First-principles data

Compound; Space group; System; Theory; Calculated E_gap [eV]; experimental value
Suzuki phase Na6MnCl8; -; uniaxial strain ∥ [110]: +3%; DFT-LDA; 2.15; -
CsCl-type YMg; -; -; WC; 0.00; -
Zr4SSeTe6; P3m1; -; rev-vdW-DF2; 0.00; -
Rb2PtC2; P-3m1; with the lattice vectors of Cs2PtC2; HSE; 1.59; -
MgGeN2; P3m1; (0001) in-plane biaxial strain of -0.5%; HSE03; 1.06; MgGeN2 (Pna21): band gap = 4.28 eV (film, optical transmittance)
L12 ScGa3; -; -; LAK; 0.00; band gap = 0 eV (a metal, no gap)
Ti2Si3C5; P3m1; uniaxial strain ∥ [0001]: +0.5%; DFT-LDA; 1.10; -
PbTiBr6; -; sheet, +3.2% uniaxial strain along a shortest lattice vector, other dimensions held; HSE; 2.42; -